- monoclinic IrCoGeSi in P2_1, No. 4: PET-OMat-S (machine-learned potential) average volume per atom 13.3 Å^3/atom
- monoclinic Bi2Sb2Se3Te3 in C2/m, No. 12, sheet, number of layers: 2: PBE+D4 computed lowest direct bandgap 0.404 eV
- monoclinic ruthenium iridium oxide (RuIr3O8) in C2/m, No. 12: LDA heat of formation -1.27 eV atom⁻¹
- WCr2Si6 in C222: MACE-MPA-0 (machine-learned potential) (remark: without LO-TO splitting) top zone-centre optical mode 428 cm⁻¹
- hexagonal InB2N3 in P6_3/mcm, No. 193, Be incorporated on the B sublattice, 1/12 substitution: LDA (remark: doubtful) cell spin magnetic moment 0.329 Bohr magnetons, maximum site-projected spin moment 0.029 Bohr magnetons
- monoclinic SnGe5Se2Te4 in Cm, No. 8, C incorporated on the Ge sublattice (site 2 of 5), with 10% carbon: r2SCAN+rVV10 computed maximum bandgap in the neighbourhood of the Fermi energy 0.259 eV, computed energy of the lowest unoccupied state relative to the highest occupied state 0.259 eV
- AlB2-type TiB2 in P6/mmm, (11-20) surface, 10.6 Å film: PBEsol work function Φ 4.75 eV; vs experiment: TiB2 (P6/mmm): work function 3.88 eV (thermionic constant term, thermionic emission)
- BiSbSe2Te in R-3m, sheet, 1 layer: HSE06 computed E_gap 1.35 eV; vs experiment: bulk BiSbSe2Te (phase not stated): band gap 0.3 eV (single crystal, approximate, bulk gap of topological insulator)
- hexagonal LiHg3 intermetallic in P6_3/mmc, No. 194, Mg incorporated on the Li sublattice, 16.7% Mg-doped, under +1.2% (0001) epitaxial strain: PBEsol density of states within about 0.4 eV of the Fermi energy 0.283 states/eV per atom
- corundum-type vanadium sesquioxide: PBE density of states within about 0.4 eV of the Fermi energy 0.868 states/eV per atom, maximum site-projected spin moment 1.076 Bohr magnetons; vs experiment: ordered moment 1.2 μB (for V)
- triclinic ZnCdSn2As2P2 in P1, No. 1: PBEsol bulk modulus K 63 GPa
- wurtzite InP in P63mc: r²SCAN computed lowest direct bandgap 1.357 eV; vs experiment: InP (P63mc): band gap 1.42 eV (nanostructure, 300 K, photoluminescence)
- Sn2SSe in Pmn21, (100) surface, 8.2 Å film: LDA E_surf 0.52 J/m^2
- wurtzite zinc selenide(10-10) surface in P6_3mc, No. 186, 7.0 Å thick layer: LDA E_vac − E_VBM 5.92 eV; vs experiment: ZnSe (F-43m): ionisation energy 6.76 eV
- rhombohedral Zr3CN(0001) surface in R-3, No. 148, 10.5 Å thick layer: PET-OMat-S (machine-learned potential) E_surf 2.62 J/m^2
- hexagonal tantalum lead sulfide (TaPbS2) in P6_3/mmc, No. 194, neutral Ta self-interstitial, 32-atom supercell, referenced to the pure elements: PET-OMat-S (machine-learned potential) E_form 2.28 eV
- ε-zirconium dihydride in I4/mmm, No. 139, neutral B interstitial, H-rich limit, 24-atom supercell: optB86b-vdW (remark: doubtful: it includes the strain energy of another functional's geometry) E_form 1.62 eV
- SnPtS2Se2 in Pm, I substituting for Se (next to 1 Pt and 2 Sn), 1 in 8: r2SCAN+D3(BJ) length of lattice vector a 5.774 Å, lattice constant b 3.709 Å, c 6.378 Å, ⟨dNN⟩ (dopant site, 3-fold coordination) 3.000 Å, change in cell volume per atom 2.477 %
- rhombohedral scandium aluminum nitride (Sc3AlN4) in R-3m, No. 166, (11-20) slab, 4.6 Å thick layer: r²SCAN mean nearest-neighbor separation 2.054 Å, z_max − z_min of the slab's atomic positions 3.094 Å, shortest interatomic distance 1.886 Å
- orthorhombic hafnium tin oxide (HfSn3O8) in Cmmm, No. 65, Bi incorporated on the Sn sublattice (site 1 of 2), 1/6 substitution: WC (remark: doubtful) cell spin magnetic moment 0.229 Bohr magnetons, maximum site-projected spin moment 0.042 Bohr magnetons
- stannite copper manganese tin sulfide in I-42m, No. 121, Br incorporated on the S sublattice, with 12.5% bromine: PBE density of states within about 0.4 eV of the Fermi energy 0.247 states/eV per atom, DOS spin polarization near EF 1.64 %, cell spin magnetic moment 9.041 Bohr magnetons, maximum site-projected spin moment 3.913 Bohr magnetons
- layered hexagonal aluminum nitride in P6_3/mmc, No. 194: HSE06@PBE computed lowest direct bandgap 4.469 eV; vs experiment: AlN (F-43m): smallest direct gap 5.93 eV (film, spectroscopic ellipsometry)
- tetragonal Zn5S2Se2Te(100) surface in I-4m2, No. 119, 8.1 Å thick layer: PBE conduction band minimum below the vacuum level 3.78 eV
- trigonal zirconium tin selenide (ZrSnSe4) in P-3m1, No. 164, Ga incorporated on the Sn sublattice, 1/4 substitution: HSE06 computed maximum bandgap in the neighbourhood of the Fermi energy 0.722 eV, computed energy of the lowest unoccupied state relative to the highest occupied state 0.000 eV